Simulation summary

CuZnHgBTe4 [I-4, No. 82]
functional: PBE0
calculated smallest direct gap: 1.708 eV

Pb3Sn2S2Te3 [R3m]
functional: DFT-LDA
remark: doubtful: the gap is so narrow that the bands may be crossed or inverted
calculated smallest direct gap: 0.171 eV

cadmium metagermanate [R-3c, No. 167], at 5 GPa
functional: HSE06+D3(BJ)
calculated smallest direct gap: 3.092 eV

strontium pyroniobate [Cmc2_1, No. 36]
functional: GW (G0W0@r2SCAN)
calculated smallest direct gap: 4.620 eV
measured: band gap 4.0 eV (layered perovskite)

BaSrCa2As2O [I4mm, No. 107]
functional: AK13
calculated smallest direct gap: 1.929 eV

Cu2GeSSe2 [Cmc2_1, No. 36], +3.38% shear strain between [100] and [010]
functional: GGA-PBEsol
remark: doubtful: the gap is so narrow that the bands may be crossed or inverted
calculated smallest direct gap: 0.080 eV

In5AlP5As [P3m1, No. 156]
functional: HSE06 hybrid DFT
calculated smallest direct gap: 1.334 eV

Cs3KAg2As2 [Pm]
functional: GGA-PBEsol
calculated smallest direct gap: 0.966 eV

C6H9InF3NO [P2_1/c, No. 14]
functional: vdW-DF-C09
calculated smallest direct gap: 3.470 eV

potassium tetrachloroaurate [P2_1/c, No. 14]
functional: GLLB-SC
calculated smallest direct gap: 2.670 eV

Cs2Au2SeS5 [C2, No. 5]
functional: HSE06 hybrid DFT
calculated smallest direct gap: 2.926 eV

gallium oxide [Pbca, No. 61]
functional: GW (G0W0@PBE)
calculated smallest direct gap: 4.339 eV
measured: Ga2O3 (β, C2/m): smallest direct gap 4.9 eV (ARPES)

BaAgAlF6 [P312, No. 149], at 3 GPa
functional: HSEsol
calculated smallest direct gap: 4.989 eV
median energy of the optical transitions: 16.56 eV

Se2S [P1, No. 1], -2.4% biaxial strain in the (001) plane
functional: DFT-LDA
calculated smallest direct gap: 1.292 eV

Al3GaBP5 [Cm], +1% uniaxial strain along [001]
functional: HSE06 hybrid DFT
calculated smallest direct gap: 1.841 eV
energy relative to the unstrained cell: 0.705 meV/atom
uniaxial stress, positive in tension: 1.251 GPa

RbAgCdS2 [P2/c, No. 13]
functional: DFT-LDA
calculated smallest direct gap: 1.754 eV

thiogallate-type cadmium thioaluminate
functional: HSE06@PBE
calculated smallest direct gap: 3.911 eV
measured: band gap 4.2 eV (tetragonal, approximate)

CB4Cl6O [R3m, No. 160], at 1.5 GPa
functional: evGW0@PBEsol
calculated smallest direct gap: 6.969 eV

In4GaN5 [I4/m]
functional: HSE06 hybrid DFT
calculated smallest direct gap: 2.127 eV
measured: Ga0.2In0.8N (alloy, P63mc): band gap 0.98 eV (film, 10 K, photoluminescence)

Pb2SrCaS4 [P2/m, No. 10]
functional: HSE12
calculated smallest direct gap: 2.634 eV

Ag2LaYS4 [I-4m2, No. 119]
functional: HSE06 hybrid DFT
calculated smallest direct gap: 2.955 eV

Ga5P2As3 [I-4m2, No. 119], on the lattice of In5P2As3
functional: B3PW91
remark: doubtful: the run may have ended in a false, metastable or unconverged electronic or spin state
calculated smallest direct gap: 0.420 eV
measured: unstrained GaAs0.6P0.4 (alloy, F-43m): band gap 1.91 eV (300 K)

wurtzite-derived zinc silicon nitride, +1.5% shear strain between [001] and [100]
functional: HSE06 hybrid DFT
calculated smallest direct gap: 5.178 eV
hole mass (harmonic mean over directions): 1.079 m_e
energy relative to the unstrained cell: 0.737 meV/atom
shear stress: 1.539 GPa

cesium oxide [Pnnm, No. 58]
functional: HSE06@PBE
calculated smallest direct gap: 2.546 eV
measured: Cs2O (R-3m): smallest direct gap 2.2 eV (powder, 4.2 K, optical absorption)